Calculated properties

crystal  space group  case  theory  remark  ionisation energy [eV]  experimental value
B3 aluminum arsenide  -  (110) face, 14.1 Å film  PBE+D3  -  5.32  AlAs (F-43m): ionisation energy = 6 eV
GeBiSbSe4  -  atomically thin sheet  HSE06 hybrid DFT  doubtful  4.97  -
GaIn2P3  I-4m2, no. 119  (100) face, 8.1 Å film  HSE06@PBE  -  5.60  -
yttrium niobate (YNbO4)  P21, no. 4  (100) face, 15.3 Å film  DFT (PBE)  -  6.86  -
wurtzite beryllium selenide  -  (11-20) face, 7.3 Å film  DFT (PBE)  -  6.19  -
zincblende gallium antimonide  F-43m, no. 216  (110) face, 8.6 Å film  DFT (PBEsol)  -  4.56  ionisation energy = 4.91 eV ((110) face)
SnZrS4  P2/m, no. 10  atomically thin sheet, 1 layer  rev-vdW-DF2  -  6.72  -
alpha-magnesium bismuthide  P-3m1, no. 164  (11-20) face, 4.7 Å film  revPBE+D3(BJ)  -  4.26  -
BiSbTe3  -  V_Te× center (next to 3 Bi and 3 Sb) in a sheet, 35-atom cell  DFT (PBE)  -  4.79  -
ordered Hf0.5Ti0.5O2  I41md, no. 109  (110) face, 9.4 Å film  HSEsol  -  8.75  -
Ga4In2SeS5  Cm, no. 8  atomically thin sheet, 2 layers  PBEsol+D3(BJ)  doubtful  5.76  -
CdHgSe2  P3m1  (11-20) surface, 8.8 Å film  r2SCAN meta-GGA  -  5.93  -
Mo3S5Se  Cm, no. 8  atomically thin sheet, 2 layers  PBE+D3(BJ)  doubtful  5.51  -
AlNa3GeSe  Ima2, no. 46  (010) face, 13.8 Å film  PBEsol+D3(BJ)  -  2.17  -
ordered Zr0.5Hf0.5O2  P2/c, no. 13  (001) face, 10.6 Å film  HSE06@PBE  -  7.14  -
ZrHfSeSO4  -  atomically thin sheet  DFT (PBE)  doubtful  5.08  -